Q: What does GGA-PBEsol give for beryllium monosulfide (P42/mnm, No. 136) (-0.5% uniaxial strain along [001])?
A: The calculated energy gap is 3.09 eV.
As measured, unstrained BeS (F-43m) has a band gap of 5.5 eV.

Q: What does HSE06 give for Zn3CdAs4P4 (P1)?
A: The V/N is 21.1 Å³/atom.

Q: What does GGA-PBEsol give for TlInCd2F4Cl2 (I4mm, No. 107) (at 1 GPa)?
A: The calculated lowest direct bandgap is 2.282 eV.

Task: estimate the GGA-PBEsol result for Ba3HfSn2O9 (P-3m1, No. 164).
Answer: electron effective mass m* 0.29 mₑ

Q: What does PET-OMAD-S (machine-learned potential) give for YZn2Ge (P4/mmm, No. 123) (+1.6% biaxial strain in the (001) plane)?
A: The V/N is 18.5 Å³/atom.

Q: What does PET-OMAD-S (machine-learned potential) give for PbCdSe2 (Pmc21, No. 26)?
A: The E_form is -0.44 eV atom⁻¹.

Task: estimate the r²SCAN result for NaGeSb (P63mc, No. 186).
Answer: cell parameter a 4.048 Å, c 11.78 Å, volumetric mass density 4.319 g/cm³, mean NN distance 2.853 Å, shortest bond length from Ge to its first coordination sphere 2.702 Å and maximum distance from Ge to its first-shell neighbors 2.702 Å

Task: estimate the GGA-PBEsol result for ScNb2Mn3 (P4/mmm, No. 123).
Answer: softest optical mode frequency at q = 0 (negative if unstable) 84.07 cm^-1

Q: What does r²SCAN give for ordered LiGaS1.5Se0.5 (C2, No. 5) (remark: without LO-TO splitting)?
A: The highest-frequency Γ mode without LO–TO splitting is 376 cm^-1.

Task: estimate the MGGAC result for WCr2 (Fd-3m, No. 227).
Answer: density of states within about 0.2 eV of the Fermi energy 1.288 states/eV per atom

Q: What does GGA-PBEsol give for gadolinium orthogallate (C2/m, No. 12) (remark: doubtful: the cell and its end members may not have kept one structure)?
A: The formation energy referenced to the C2/m phases of Ga2O3 and Gd2O3 is 127.2 meV/atom.

Task: estimate the PET-MAD-S 1.6 (machine-learned potential) result for dinickel boride (I4/mcm, No. 140) (-2% biaxial strain in the (001) plane).
Answer: V/N 8.4 Å³/atom
When unstrained Ni2B (I4/mcm) is measured, the volume is 8.82 Å³/atom (diffraction).

Task: estimate the HSE06 result for AuGeAs2 (C2/m, No. 12) (+3% biaxial strain in the (100) plane).
Answer: density of states within about 0.2 eV of the Fermi energy 0.247 states/eV per atom, mean Fermi speed 10.23 10⁵ m/s, energy relative to the unstrained structure 16.41 meV/atom and ⟨σ∥⟩ (tension positive) 4.073 GPa

Task: estimate the optB88-vdW result for NbSn (P213, No. 198).
Answer: density of states within about 0.2 eV of the Fermi energy 0.570 states/eV per atom

Q: What does GGA-PBEsol give for ordered Sn0.125Ge0.875 (Pmm2, No. 25)?
A: The softest optical mode frequency at q = 0 (negative if unstable) is 54.39 cm^-1, the isotropic average of the lattice thermal conductivity tensor at 300 K is 23.37 W/(m·K) and the mean phonon thermal conductivity κph at 300 K, excluding phonon-isotope scattering is 25.17 W/(m·K).
When Sn0.125Ge0.875 (alloy, Fd-3m) is measured, the thermal conductivity is 5.2 W/(m K) (film, 700 nm, 295 K, Raman thermometry).

Task: estimate the r²SCAN+rVV10 result for HfPtS3Te (P3m1, No. 156).
Answer: V/N 22.5 Å³/atom